PET-MAD-S 1.6 (machine-learned potential) predicts that Au₂Ga₃Y in P6/mmm has an average volume per atom of 18.8 Å3/atom.
r2SCAN+SOC gives Br₄KRbTl₂ in P2/m an average volume per atom of 38.0 Å3/atom.
MACE-MPA-0 (machine-learned potential) predicts that Co₃IrPt₈ in C2/m has an average volume per atom of 14.6 Å3/atom.
LDA predicts that orthorhombic SnTi₃ has an average volume per atom of 16.8 Å3/atom.
AM05 gives sodium lutetium sulfide in R-3m an average volume per atom of 21.5 Å3/atom. In experiments on NaLuS2 (R-3m), the volume is 21.69 Å³/atom (300 K, diffraction).
vdW-DF3-opt1 gives silver gallium sulfide in P3m1 an average volume per atom of 18.6 Å3/atom. Experimentally, AgGaS2 (I-42d) has a volume of 21.15 Å³/atom (diffraction).
GGA-PBEsol predicts that Al₂Ti in Pmmn has an average volume per atom of 16.3 Å3/atom. In the lab, Al2Ti (Cmmm) shows a volume of 16.09 Å³/atom (diffraction).
MACE-MPA-0 (machine-learned potential) gives AuLa₂Zn₃ in Pmm2 an average volume per atom of 23.5 Å3/atom.
HISS gives CuGe₂La₂Pd in P-6m2 an average volume per atom of 22.7 Å3/atom.
r2SCAN+D3(BJ) predicts that Hf₂S₆Si in P-31m has an average volume per atom of 21.3 Å3/atom.
SevenNet-l3i5 (machine-learned potential) predicts that A15 Ta3Au in Pm-3n has an average volume per atom of 18.1 Å3/atom. Experiment gives it a volume of 17.78 Å³/atom (diffraction).
SevenNet-0 (machine-learned potential) gives Ag2GeSeTe in P21/m an average volume per atom of 24.3 Å3/atom.
r²SCAN gives CaIrGe3 in I4mm an average volume per atom of 19.5 Å3/atom.
SevenNet-l3i5+D3(BJ) (machine-learned potential) predicts that MgS₂Te₄Zn₅ in P3m1 (external pressure of 6 GPa) has an average volume per atom of 23.6 Å3/atom.
r2SCAN+SOC gives Al₂BGaSb₄ in Pm an average volume per atom of 26.2 Å3/atom.
MACE-MPA-0 (machine-learned potential) gives SrAg3Ga2 in P6/mmm an average volume per atom of 21.7 Å3/atom.